rynersonite (calcium metatantalate)
functional: r2SCAN+D3
formation energy: -3.31 eV/atom

cubic perovskite strontium titanium oxide
functional: revTPSS
formation energy: -3.23 eV/atom
experiment: formation enthalpy -1670.7 kJ/mol (cubic, 298 K)

MnP-type palladium monogermanide
functional: vdW-DF-cx
formation energy: -0.49 eV/atom

gamma-Ni₃₁Si₁₂
functional: rVV10
formation energy: -0.41 eV/atom
experiment: formation enthalpy -0.4459 eV/atom

magnesium tetraboride (MgB₄) (space group No. 62)
functional: MS2
formation energy: -0.14 eV/atom
experiment: formation enthalpy -105.02 kJ/mol (powder, 298.15 K, equilibrium pressure)

HgBaS₂ (space group No. 26)
functional: HSE06, corrected for spin-orbit coupling
formation energy: -1.34 eV/atom

epsilon-FeSi (space group P213)
functional: rev-vdW-DF2
formation energy: -0.51 eV/atom
experiment: formation enthalpy -76.9 kJ/mol, or -0.399 eV/atom (298 K)

pyrite-type osmium ditelluride
functional: optB88-vdW
formation energy: -0.04 eV/atom

C15 Co₂Nb (space group No. 227)
functional: r2SCAN+D3
formation energy: -0.07 eV/atom
experiment: formation enthalpy -13.7 kcal/mol (298 K)

GaZr₂ (space group No. 140)
functional: optB86b-vdW
formation energy: -0.49 eV/atom
experiment: formation enthalpy -160 kJ/mol, or -0.553 eV per atom (give or take 0.022, by direct synthesis calorimetry)

delafossite CuFeO2 (space group R-3m)
functional: revPBE
formation energy: -0.82 eV/atom
experiment: formation enthalpy -512.9 kJ/mol (298 K, Kubaschewski's thermochemical tables)

Pr₂Te₄O₁₁ (space group No. 15)
functional: optB88-vdW
formation energy: -1.99 eV/atom

NbI5 (space group P-1)
functional: PBEsol
formation energy: -0.42 eV/atom
experiment: NbI5 (phase not stated): formation enthalpy -268.6 kJ/mol, or -0.464 eV/atom (298 K)

double perovskite barium magnesium tungstate (space group No. 225)
functional: revPBE
formation energy: -2.57 eV/atom

PrNi5 (space group P6/mmm)
functional: PBE
formation energy: -0.26 eV/atom
experiment: formation enthalpy -161 kJ/mol (298 K, uses interpolated dissolution enthalpy for Pr, aluminium solution calorimetry)

delafossite copper(I) gallium oxide (space group No. 166)
functional: revPBE
formation energy: -1.18 eV/atom

bismuth oxyselenide (Bi₂O₂Se) (space group No. 139)
functional: r2SCAN+D3
formation energy: -1.10 eV/atom
experiment: formation enthalpy -437.7 kJ/mol (298 K, temperature dependence of measured decomposition pressure)

manganese selenophosphate (MnPSe₃) (space group No. 148)
functional: MS2
formation energy: -0.38 eV/atom

Bi₃O₄Cl (space group No. 15)
functional: SCAN
formation energy: -1.20 eV/atom

CeRu4P12 (space group Im-3)
functional: HSE06
formation energy: -0.86 eV/atom

alpha-Sn₂Pd
functional: BEEF-vdW
formation energy: -0.34 eV/atom
experiment: formation enthalpy -150 kJ/mol (at 300 K, by direct drop calorimetry)

Rh₃Th (space group No. 221)
functional: PBE
formation energy: -0.70 eV/atom
experiment: formation enthalpy -241 kJ/mol, or -0.625 eV/atom (high-temperature direct synthesis calorimetry)

La₅Ge₃ (space group No. 193)
functional: HSE06
formation energy: -0.82 eV/atom

half-Heusler NiDySb
functional: BLYP
formation energy: -0.87 eV/atom

Ba4Ga4SnSe12 (space group P-421c)
functional: r2SCAN+rVV10
formation energy: -1.40 eV/atom

spinel manganous ferrite (space group No. 227)
functional: r2SCAN+rVV10
formation energy: -1.83 eV/atom
experiment: formation enthalpy -1229 kJ/mol, or -1.8194 eV/atom (298 K)

alpha-tungsten silicide, using the r²SCAN-relaxed structure
functional: RPA
formation energy: -0.29 eV/atom
experiment: formation enthalpy -91.8 kJ/mol

La₃Se₄ (space group No. 220)
functional: revTPSS
formation energy: -2.15 eV/atom
experiment: formation enthalpy -1340 kJ/mol, or -1.984 eV/atom (298 K)

magnesium aluminium oxide spinel
functional: PBE+D3
formation energy: -3.04 eV/atom
experiment: formation enthalpy -2307.8 kJ/mol (spinel)

Cu2CdSiS4 (space group Pmn21)
functional: B3LYP
formation energy: -0.67 eV/atom

α-nickel sulphide
functional: r2SCAN0
formation energy: -1.04 eV/atom
experiment: formation enthalpy -92.8 kJ/mol (NiAs type, 298 K)

KOs2O6 (space group Fd-3m)
functional: vdW-DF2
formation energy: -1.50 eV/atom